With DFT (LDA), we obtain for Nb3Se2Te4 (space group P3m1) (at 2 GPa) a computed band gap of 0.0 eV.

Calculations on GaMnGe (space group P4/nmm, #129) ((100) in-plane biaxial strain of -1.2%) with MS-PBEl yield a computed band gap of 0.0 eV.

With hybrid DFT (HSE06), we obtain for CN (space group Pnnm, #58) ((010) in-plane biaxial strain of -1.5%) a computed band gap of 5.5 eV.

With DD-r²SCANH, we obtain for Zr2MgO5 (space group Cmcm, #63) a computed band gap of 7.5 eV.

Calculations on Ta2CdO6 (space group Imm2, #44) with hybrid DFT (HSE06) yield a computed band gap of 4.2 eV.

With optB88-vdW, we obtain for Cs3Ga3Sb2AsH3 (space group R3) a computed band gap of 0.4 eV.

Calculations on InGa2AlAs4 (space group I-4) with hybrid DFT (HSE06) yield a computed band gap of 1.4 eV.

Calculations on CuMn (space group P4/mmm, #123) (using the MnPd cell parameters) with HISS yield a computed band gap of 0.0 eV.

Calculations on ZrCa6Se8 (space group Fm-3m, #225) ((001) in-plane biaxial strain of -2.25%) with DFT (LDA) yield a computed band gap of 1.5 eV.

Calculations on Ag3CuO2 (space group C2/m, #12) with hybrid DFT (HSE06) yield a computed band gap of 1.4 eV.

With N12, we obtain for SrPdBr6 (space group R-3) a computed band gap of 0.8 eV.

Calculations on WMo2S5Te (space group Cm) with HSE06+D3(BJ) yield a computed band gap of 1.2 eV.

With SCAN, we obtain for AlNb4C2P (space group P-6m2, #187) a computed band gap of 0.0 eV.

With GW (G0W0@r²SCAN), we obtain for A-type Y2O3 (space group P-3m1, #164) a computed band gap of 6.0 eV. In experiments on Y2O3 (cubic bixbyite, Ia-3), the optical gap is 5.71 eV (powder, diffuse reflectance).

Calculations on WTa4 (space group I4/m, #87) with hybrid DFT (HSE06) yield a computed band gap of 0.0 eV.

Calculations on NiCoS2 (space group P-4m2) (+1.5% uniaxial strain along [100], other dimensions held) with rVV10 yield a computed band gap of 0.0 eV.